{"formula": "rock salt magnesium telluride", "case": "relaxed from the rocksalt structure", "xc": "PBE+D3(BJ)", "isotropic shear modulus μ (Hill approximation) [GPa]": 35.98, "VRH-averaged elastic modulus E [GPa]": 86.34, "elastic stiffness c11 [GPa]": 105.2, "elastic stiffness c12 [GPa]": 19.35, "elastic stiffness c44 [GPa]": 31.98}
{"formula": "TaP", "sg": "I41md", "xc": "PET-OMat-S (machine-learned potential)", "isotropic shear modulus μ (Hill approximation) [GPa]": 116.5, "VRH-averaged elastic modulus E [GPa]": 294.4, "elastic stiffness c11 [GPa]": 345.2, "elastic stiffness c12 [GPa]": 164.8, "elastic stiffness c13 [GPa]": 138.9, "elastic stiffness c33 [GPa]": 299.2}
{"formula": "SrBaOsO4", "sg": "I4mm", "xc": "MACE-MPA-0 (machine-learned potential)", "isotropic shear modulus μ (Hill approximation) [GPa]": 37.85, "VRH-averaged elastic modulus E [GPa]": 102.5, "elastic stiffness c11 [GPa]": 149.6, "elastic stiffness c12 [GPa]": 111.6, "elastic stiffness c13 [GPa]": 83.17, "elastic stiffness c33 [GPa]": 201.7}
{"formula": "YZr2Ni3Al3", "sg": "Cm", "xc": "PET-OMat-S (machine-learned potential)", "isotropic shear modulus μ (Hill approximation) [GPa]": 50.85, "VRH-averaged elastic modulus E [GPa]": 132.9, "max. Γ phonon freq. (computed cell) [cm⁻¹]": 335.7, "total-energy difference E − E(ordered Amm2) [meV atom⁻¹]": -5.705}
{"formula": "ordered MgAl0.5Ga1.5O4", "sg": "R-3m", "xc": "SevenNet-l3i5 (machine-learned potential)", "isotropic shear modulus μ (Hill approximation) [GPa]": 75.41, "VRH-averaged elastic modulus E [GPa]": 196.4, "elastic stiffness c11 [GPa]": 289.4, "elastic stiffness c12 [GPa]": 118.4, "elastic stiffness c13 [GPa]": 92.54, "elastic stiffness c33 [GPa]": 304.9}
{"formula": "InGa5PAs5", "sg": "Cm", "xc": "MACE-MPA-0+D3(BJ) (machine-learned potential)", "isotropic shear modulus μ (Hill approximation) [GPa]": 32.71, "VRH-averaged elastic modulus E [GPa]": 85.34, "Hill-averaged Poisson ratio": 0.305, "empirical-model Hv [GPa]": 4.939, "speed of sound (longitudinal, polycrystalline) [km/s]": 4.760, "polycrystalline shear wave velocity [km/s]": 2.523}
{"formula": "ordered InP0.5As0.5", "sg": "P-4m2", "xc": "DFT (PBE)", "remark": "doubtful", "isotropic shear modulus μ (Hill approximation) [GPa]": 25.19, "VRH-averaged elastic modulus E [GPa]": 65.33, "elastic stiffness c11 [GPa]": 91.59, "elastic stiffness c12 [GPa]": 28.00, "elastic stiffness c13 [GPa]": 41.78, "elastic stiffness c33 [GPa]": 76.43}
{"formula": "InAlPSb", "sg": "R3m", "case": "on the lattice of InGaPSb", "xc": "PET-OMat-S (machine-learned potential)", "isotropic shear modulus μ (Hill approximation) [GPa]": 29.23, "VRH-averaged elastic modulus E [GPa]": 74.13, "elastic stiffness c11 [GPa]": 98.32, "elastic stiffness c12 [GPa]": 34.43, "elastic stiffness c13 [GPa]": 26.41, "elastic stiffness c33 [GPa]": 108.2}
{"formula": "SnMgSeTe", "sg": "R3m", "xc": "PET-OMAD-S (machine-learned potential)", "isotropic shear modulus μ (Hill approximation) [GPa]": 23.81, "VRH-averaged elastic modulus E [GPa]": 61.19, "elastic stiffness c11 [GPa]": 79.07, "elastic stiffness c12 [GPa]": 30.60, "elastic stiffness c13 [GPa]": 35.39, "elastic stiffness c33 [GPa]": 66.12}
{"formula": "paratellurite (tellurium dioxide)", "xc": "PET-OMAD-S (machine-learned potential)", "isotropic shear modulus μ (Hill approximation) [GPa]": 31.64, "VRH-averaged elastic modulus E [GPa]": 79.43, "elastic stiffness c11 [GPa]": 62.93, "elastic stiffness c12 [GPa]": 47.52, "elastic stiffness c13 [GPa]": 33.23, "elastic stiffness c33 [GPa]": 153.7, "experiment": "shear modulus 20.42 GPa (tetragonal, 293 K, Hill average from single-crystal constants, ultrasonic pulse), Young's modulus 45 GPa, C11 53.2 GPa (paratellurite, 298 K), C12 51.2 GPa (single crystal), C13 22 GPa (paratellurite, single crystal, constant electric field), C33 115.6 GPa (single crystal, resonant ultrasound down to 10 K)"}
{"formula": "ordered AlSb0.25P0.75", "sg": "P-43m", "case": "at the lattice parameters of Al4AsP3", "xc": "PET-MAD-S 1.6 (machine-learned potential)", "isotropic shear modulus μ (Hill approximation) [GPa]": 41.27, "VRH-averaged elastic modulus E [GPa]": 107.7, "elastic stiffness c11 [GPa]": 127.2, "elastic stiffness c12 [GPa]": 74.03, "elastic stiffness c44 [GPa]": 55.41, "Hill-averaged Poisson ratio": 0.304}
{"formula": "2H-copper indium oxide", "sg": "P6_3/mmc", "xc": "DFT-LDA", "isotropic shear modulus μ (Hill approximation) [GPa]": 31.53, "VRH-averaged elastic modulus E [GPa]": 88.12, "elastic stiffness c11 [GPa]": 186.2, "elastic stiffness c12 [GPa]": 87.95, "elastic stiffness c13 [GPa]": 117.0}
{"formula": "Cu2AlGaO4", "sg": "P-3m1", "xc": "PBE+U", "isotropic shear modulus μ (Hill approximation) [GPa]": 62.31, "VRH-averaged elastic modulus E [GPa]": 164.6, "elastic stiffness c11 [GPa]": 246.6, "elastic stiffness c12 [GPa]": 77.63, "elastic stiffness c13 [GPa]": 79.17}
{"formula": "IrRhPt6", "sg": "P-6m2", "xc": "PET-OMAD-S (machine-learned potential)", "isotropic shear modulus μ (Hill approximation) [GPa]": 65.49, "VRH-averaged elastic modulus E [GPa]": 182.4, "elastic stiffness c11 [GPa]": 438.1, "elastic stiffness c12 [GPa]": 233.0, "elastic stiffness c13 [GPa]": 207.1, "elastic stiffness c33 [GPa]": 392.6}
{"formula": "WMoO6", "sg": "P21", "xc": "SevenNet-0 (machine-learned potential)", "isotropic shear modulus μ (Hill approximation) [GPa]": 44.32, "VRH-averaged elastic modulus E [GPa]": 103.2, "Hill-averaged Poisson ratio": 0.164, "speed of sound (longitudinal, polycrystalline) [km/s]": 4.522, "polycrystalline shear wave velocity [km/s]": 2.867, "elastic Debye temperature θ_D [K]": 385.3}
{"formula": "zinc germanium nitride", "sg": "R3m", "xc": "SevenNet-l3i5 (machine-learned potential)", "isotropic shear modulus μ (Hill approximation) [GPa]": 72.85, "VRH-averaged elastic modulus E [GPa]": 189.3, "elastic stiffness c11 [GPa]": 281.9, "elastic stiffness c12 [GPa]": 125.2, "elastic stiffness c13 [GPa]": 76.34, "elastic stiffness c33 [GPa]": 295.3}
{"formula": "LiVSe2", "sg": "R-3m", "xc": "PET-OMat-S (machine-learned potential)", "isotropic shear modulus μ (Hill approximation) [GPa]": 16.75, "VRH-averaged elastic modulus E [GPa]": 45.15, "elastic stiffness c11 [GPa]": 74.27, "elastic stiffness c12 [GPa]": 56.46, "elastic stiffness c13 [GPa]": 28.92, "elastic stiffness c33 [GPa]": 72.67}
{"formula": "CdHgZnSe3", "sg": "Imm2", "xc": "MACE-MPA-0 (machine-learned potential)", "isotropic shear modulus μ (Hill approximation) [GPa]": 15.60, "VRH-averaged elastic modulus E [GPa]": 41.91}
{"formula": "ordered Mg0.25Cd0.75O", "sg": "P3m1", "xc": "r2SCAN meta-GGA", "isotropic shear modulus μ (Hill approximation) [GPa]": 20.68, "VRH-averaged elastic modulus E [GPa]": 58.35, "elastic stiffness c11 [GPa]": 131.6, "elastic stiffness c12 [GPa]": 89.39, "elastic stiffness c13 [GPa]": 96.60}
{"formula": "ordered In0.5Sc0.5N", "sg": "P3m1", "xc": "PET-MAD-S 1.6 (machine-learned potential)", "isotropic shear modulus μ (Hill approximation) [GPa]": 47.28, "VRH-averaged elastic modulus E [GPa]": 126.7, "elastic stiffness c11 [GPa]": 221.4, "elastic stiffness c12 [GPa]": 115.7, "elastic stiffness c13 [GPa]": 106.0, "elastic stiffness c33 [GPa]": 137.7}
{"formula": "ordered Cd0.8Mg0.2Se", "sg": "I-4m2", "xc": "PET-MAD-S 1.6 (machine-learned potential)", "isotropic shear modulus μ (Hill approximation) [GPa]": 16.15, "VRH-averaged elastic modulus E [GPa]": 43.56, "elastic stiffness c11 [GPa]": 74.20, "elastic stiffness c12 [GPa]": 28.48, "elastic stiffness c13 [GPa]": 41.80, "elastic stiffness c33 [GPa]": 59.26}
{"formula": "ZrMoN2", "sg": "P-6m2", "xc": "PET-MAD-S 1.6 (machine-learned potential)", "isotropic shear modulus μ (Hill approximation) [GPa]": 148.8, "VRH-averaged elastic modulus E [GPa]": 363.6, "elastic stiffness c11 [GPa]": 419.1, "elastic stiffness c12 [GPa]": 147.0, "elastic stiffness c13 [GPa]": 88.19, "elastic stiffness c33 [GPa]": 472.3}
{"formula": "ordered In0.25Ga0.75Sb", "sg": "P-4m2", "xc": "PET-OMat-S+D3(BJ) (machine-learned potential)", "isotropic shear modulus μ (Hill approximation) [GPa]": 25.23, "VRH-averaged elastic modulus E [GPa]": 64.39, "elastic stiffness c11 [GPa]": 85.85, "elastic stiffness c12 [GPa]": 21.31, "elastic stiffness c13 [GPa]": 36.95, "elastic stiffness c33 [GPa]": 68.93}
{"formula": "InGaAlAs3", "sg": "Cm", "xc": "MACE-MPA-0 (machine-learned potential)", "isotropic shear modulus μ (Hill approximation) [GPa]": 26.53, "VRH-averaged elastic modulus E [GPa]": 69.66, "Hill-averaged Poisson ratio": 0.313, "empirical-model Hv [GPa]": 4.006, "speed of sound (longitudinal, polycrystalline) [km/s]": 4.530, "polycrystalline shear wave velocity [km/s]": 2.364}